DFT results

crystal, symmetry, system, measured, theory, result
zirconium silicate, P-421m, -, "ZrSiO4 (body-centred tetragonal, I41/amd): band gap = 6.5 eV (approximate)", DFT (LDA), calculated band gap 2.6 eV
Na3BN2, P21/c, -1.6% biaxial strain in the (100) plane, -, HSE06@PBE, calculated band gap 3.0 eV
RuCo2NiSi4, R-3m, -1.2% uniaxial strain along [11-20], -, DFT-PBE, volume per atom 11 Å³/atom
ordered GaSe0.5S0.5, P3m1, -, -, DFT-HSE06, calculated minimum direct band gap 2.044 eV
NaH, Fm-3m, +2.4% uniaxial strain along [001], -, DFT-PBEsol, "ΔE vs. the undeformed cell 0.894 meV per atom; σ (uniaxial, tension positive) 0.928 GPa"
layered hexagonal aluminum nitride, -, +0.75% biaxial strain in the (10-10) plane, unstrained AlN (P63mc): volume = 10.43 Å³/atom (diffraction), rev-vdW-DF2, volume per atom 10 Å³/atom
cadmium indium selenide, Fmm2, -, -, PET-MAD-S 1.6 (machine-learned potential), volume per atom 29 Å³/atom
ordered Cd0.5Zn0.5S0.5Se0.5, P3m1, "+1.5% biaxial strain in the (0001) plane, other dimensions held", -, PET-MAD-S 1.6 (machine-learned potential), ΔE vs. the undeformed cell 4.263 meV per atom; average of the two in-plane principal stresses (tension taken as positive) 1.845 GPa